Simulation summary

At the HISS level, the (11-20) surface of SrHOBr in P63mc (6.2 Å film) shows a calculated energy gap of 6.0 eV. According to PBEsol, HfN in P-62m has a V/N of 12 Å3/atom. Experimentally, HfN (Fm-3m) has a volume of 11.53 Å³/atom (diffraction). At the r2SCAN+rVV10 level, a neutral missing O atom (next to 2 Cr and 4 Mg) in CrMg<sub>6</sub>O<sub>8</sub>V in P4/mmm (supercell size: 32 atoms) shows a D(E) averaged from about 0.4 eV below to about 0.4 eV above E<sub>F</sub> of 0.046 states/eV per atom, a spin polarization P close to the Fermi level of 95.44 %, a net spin magnetisation per cell of 2 μB and a highest spin moment of any atom of 3.322 μB. At the r2SCAN+SOC level, neutral N at an interstitial site in Al<sub>5</sub>Pt<sub>4</sub>Rh in P4/m (supercell size: 30 atoms, reference: pure elements) (remark: doubtful: it includes the strain energy of another functional's geometry) shows a defect formation energy of 1.2 eV.